rhombohedral Sb2TeSe2 (R3m) / AMSET without the carriers' screening of phonons (r²SCAN's bands fitted to HSE06's, with spin-orbit coupling) / AMSET-predicted Seebeck coefficient α at nh = 10¹⁹ cm⁻³ and T = 600 K: 322 uV/K / Fröhlich scattering rate for holes in the pristine material at 600 K: 73.6 per ps / polar optical phonon (POP) fraction of intrinsic hole scattering at 600 K: 88 %
tetragonal CuGaGeS4 (I-4) / r2SCAN (remark: without LO-TO splitting) / highest Γ-point phonon frequency: 381 cm-1
orthorhombic CeSc2S4 (Cmcm) / r2SCAN / ρ_calc: 4.04 g/cm3 / energy relative to competing phases: -4 meV per atom / cohesive energy of the solid: 5.70 eV/atom / electronic DOS g(EF): 0.41 per eV per atom
hexagonal AuGaO2 (P63/mmc) / r2SCAN / volume: 12.0 Å3/atom
trigonal Cd3Te2S (P3m1) / Boltzmann equation in r²SCAN+rVV10 / relative coherence contribution to the lattice thermal conductivity at 300 K (BTE, r2SCAN): 2.55 % / lattice thermal conductivity anisotropy ratio κ_max/κ_min at 300 K (BTE, r2SCAN): 1.14 / worst-direction phonon thermal conductivity kph at 300 K (Boltzmann transport, r2SCAN): 2.85 W/(m K) / average phonon linewidth-to-frequency ratio at 300 K from the Boltzmann transport equation with r2SCAN: 2.87 % / direction-averaged lattice contribution to the thermal conductivity at 300 K from Boltzmann transport theory at the r2SCAN level: 3.11 W/(m K)
monoclinic Na2Pb3S4 (C2/m) / r²SCAN+rVV10 / magnetic moment per atom: 0.00 μB per atom
CdI2-type titanium ditelluride / r²SCAN+rVV10 / volume: 27.3 Å3/atom [measured: volume 26.76 Å³/atom (diffraction)]
MgTi3N4 (Cmmm) / linear response in PBEsol / λ: 0.52
triclinic LiGeTe2 (P-1), (1 0 -1) face / r2SCAN / surface formation energy: 0.24 J m-2
AgCuAl2O4 (P-6m2) / r2SCAN / theoretical energy band gap: 1.26 eV
double perovskite Ba2SmSbO6 / r²SCAN+rVV10 / ρ_calc: 6.93 g/cm3 / energy relative to competing phases: -100 meV per atom [measured: density 6.901 g/cm³]
triclinic ordered TiGe0.125Si0.875 (P-1) / r²SCAN, Reuss's bound at 300 K / r2SCAN Reuss-averaged bulk modulus at 300 K: 145.8 GPa